DFT results

| compound | space group | case | theory | remark | result | expt. |
|---|---|---|---|---|---|---|
| hexagonal HfCuAl | No. 187 | - | DFT (r2SCAN) | - | ρ_calc 9.149 g/cm3; mean nearest-neighbor separation 2.603 Å; lattice parameter a 4.245 Å; length of lattice vector c 6.258 Å; mean distance d_avg of the 3 nearest atoms from the Al site 2.451 Å | - |
| K2ZrF6 | P-31m | - | DFT (r2SCAN) | - | min. optical phonon freq. at Γ (imag. as negative) -37.82 cm⁻¹; mean electronic dielectric constant ε_∞ 1.962; isotropically averaged refractive index n(λ → ∞) 1.401; refractive index difference n_e − n_o -0.003 | K2ZrF6 (monoclinic, C2/c): refractive index = 1.466 (at 589 nm) |
| tetragonal Zr₂NbTe₂ | No. 139 | - | vdW-DF2 | - | mean atomic volume 27.5 Å³/atom | - |
| KGeO6I | P312 | - | DFT-PBEsol | - | min. optical phonon freq. at Γ (imag. as negative) 105.7 cm⁻¹; mean electronic dielectric constant ε_∞ 3.116; isotropically averaged refractive index n(λ → ∞) 1.765; refractive index difference n_e − n_o -0.294 | - |
| ReRuRhGe | F-43m | - | vdW-DF2 | - | min. optical phonon freq. at Γ (imag. as negative) -127.0 cm⁻¹ | - |
| monoclinic Nb₅VMo₂ | No. 5 | -4.5% uniaxial strain along [100], other dimensions held | DFT-PBEsol | without LO-TO splitting | highest phonon wavenumber at q = 0 (without LO–TO splitting) 275 cm⁻¹ | - |
| monoclinic B₂Al₂PAs₃ | No. 8 | - | DFT (r2SCAN) | - | ρ_calc 3.889 g/cm3; mean nearest-neighbor separation 2.141 Å; lattice parameter a 13.85 Å; length of lattice vector b 3.640 Å; length of lattice vector c 6.303 Å; cell angle beta (conventional cell) 117.1 deg | - |
| B1 AlN | - | -2.4% biaxial strain in the (001) plane | DFT-PBEsol | without LO-TO splitting | highest phonon wavenumber at q = 0 (without LO–TO splitting) 561 cm⁻¹ | AlN (F-43m): highest zone-centre phonon = 646 cm⁻¹ (film, infrared spectroscopic ellipsometry) |
| trigonal KLiBe₂As₂ | No. 164 | on the lattice of KLiBe2P2 | hybrid DFT (HSE06) | - | calculated E_g 1.75 eV | - |
| rhombohedral Nb₂Ni₃Co | No. 166 | at 7.5 GPa | DFT-PBEsol | - | density of electronic states g(E) within roughly 0.2 eV on either side of the Fermi level 1.506 states/eV per atom | - |
| monoclinic Y₂CoAl₃ | No. 8 | - | PET-OMat-S (machine-learned potential) | - | shear modulus (VRH average) 28.87 GPa; Young's modulus (Voigt–Reuss–Hill average) 77.26 GPa; ν_VRH 0.338; longitudinal sound speed in the polycrystalline material 5.168 km s⁻¹; aggregate shear-wave velocity V_S 2.555 km s⁻¹; Θ_D (elastic) 315.2 K | - |
| Al8P7As | F-43m | on the lattice of Ga8P7As | hybrid DFT (HSE06) | - | calculated E_g 2.10 eV | - |
| cubic PdGa | No. 221 | - | LAK | - | density of electronic states g(E) within roughly 0.2 eV on either side of the Fermi level 0.335 states/eV per atom; average Fermi velocity 9.094 10⁵ m/s | - |
| trigonal MgZn₂P₂ | No. 164 | - | DFT (r2SCAN) | - | effective mass of electrons 0.23 m0 | - |
| tetragonal ScFeAu₄ | No. 123 | - | PBEsol+SOC | - | magnetization M 0.52 Bohr magnetons per atom | - |
| Ti3Nb3Si4 | Amm2 | - | PET-OMAD-S (machine-learned potential) | - | shear modulus (VRH average) 102.1 GPa; Young's modulus (Voigt–Reuss–Hill average) 252.2 GPa; ν_VRH 0.236; longitudinal sound speed in the polycrystalline material 7.103 km s⁻¹; aggregate shear-wave velocity V_S 4.178 km s⁻¹; Θ_D (elastic) 556.7 K | - |